DFT results

When TaInO2 in P6_3/mmc, #194 is calculated with r2SCAN+rVV10, the E_form is -2.08 eV/atom.

As measured, GaAs0.5Sb0.5 (alloy, F-43m) has a band gap of 0.81 eV. When Ga2SbAs in I-42d is calculated with HSE06+D3, the calculated minimum direct band gap is 1.28 eV, the calculated Eg (with SOC) is 1.11 eV, the density is 5.65 g/cm3 and the formation energy with respect to competing phases is 17 meV atom⁻¹.

When VKN2 in R3, #146 is calculated with HSE, the calculated minimum direct band gap is 1.79 eV.

When the (10-1) surface of TiCr2O5 in C2/c, #15 is calculated with r²SCAN (remark: on (10−1), N next to Cr and Ti, H to O), the energy of dissociatively adsorbed NH3 with adjacent fragments, using the r²SCAN functional is -1.16 eV.

When Ca2GaAlO5 in Ima2 is calculated with HSE, the mean atomic volume is 11.8 Å^3/atom.

We ran r²SCAN on the (001) surface of WPt3 in Cm and found that its E_surf is 2.46 J/m^2.

When Mg5BaGe3 in Pnma, #62 is calculated with HSE, the calculated minimum direct band gap is 0.24 eV and the calculated Eg (with SOC) is 0.21 eV.

When Pb2Tl2Te3 in R-3m, #166 is calculated with r²SCAN, the density is 8.04 g/cm3, the formation energy with respect to competing phases is 9 meV atom⁻¹ and the cohesive energy is 2.81 eV/atom.

We ran r2SCAN+rVV10 on Cs12Ag5BiCuTa5Te20Se4 in F222 and found that its density is 5.46 g/cm3, its formation energy with respect to competing phases is 59 meV atom⁻¹ and its cohesive energy is 3.57 eV/atom.

When the (100) surface of Cr3Mo2O12 in Pbcn is calculated with r²SCAN, the E_surf is 0.69 J/m^2.

We ran r2SCAN+rVV10 on InCdBr3 in Cmcm, #63 and found that its magnetic moment per atom is 0.00 Bohr magnetons per atom.

We ran HSE on TiZrBa2O6 in R-3m, #166 and found that its mean atomic volume is 13.6 Å^3/atom.

We ran r²SCAN on the (001) surface of Cu3AgLa4O4Se4 in P-42m, #111 and found that its E_surf is 0.82 J/m^2.

We ran r²SCAN on ZnSCl2 in R3, #146 and found that its calculated Eg is 3.03 eV.

When BeCo2Fe2As2 in I4/m, #87 is calculated with r²SCAN, the magnetic moment per atom is 0.00 Bohr magnetons per atom.

We ran RPBE on the (10-11) surface of Chevrel-phase Mo3Te4 (slab: large) and found that its ΔE_H (RPBE) is 0.17 eV, its ΔE_Cl (RPBE) is -0.38 eV and its DFT-RPBE ΔΔE_ads(H − Cl) is 0.56 eV.

When ZrMgN2 in P3m1, #156 is calculated with r²SCAN, the density is 4.69 g/cm3, the formation energy with respect to competing phases is 96 meV atom⁻¹ and the cohesive energy is 5.76 eV/atom.

When AlLaSrBaS5 in Ima2, #46 is calculated with PBEsol ΔSCF, scaled to measurement, the est. first 4f-to-5d transition energy of Ce(III) in absorption is 2.80 eV.

We ran r²SCAN on Y7Ga16Pb in P6/mmm and found that its density is 6.34 g/cm3, its formation energy with respect to competing phases is 38 meV atom⁻¹, its cohesive energy is 3.85 eV/atom and its total DOS at the Fermi energy is 0.29 per eV per atom.

We ran r²SCAN on Ga4GeBiAs2 in Pmm2, #25 and found that its B0 is 59 GPa.

We ran HSE06+D3 on K3SbTe3 in R3m, #160 and found that its calculated minimum direct band gap is 1.44 eV, its calculated Eg (with SOC) is 1.49 eV, its density is 4.13 g/cm3 and its formation energy with respect to competing phases is 34 meV atom⁻¹.

We ran r²SCAN on W2Si in P42/mnm and found that its density is 15.13 g/cm3, its formation energy with respect to competing phases is 174 meV atom⁻¹, its cohesive energy is 6.85 eV/atom and its total DOS at the Fermi energy is 0.40 per eV per atom.

When HfMgN2 in R-3m, #166 is calculated with r²SCAN, the mean atomic volume is 11.2 Å^3/atom.

When TaNaN2 in R-3m, #166 is calculated with r2SCAN+rVV10, the magnetic moment per atom is 0.00 Bohr magnetons per atom.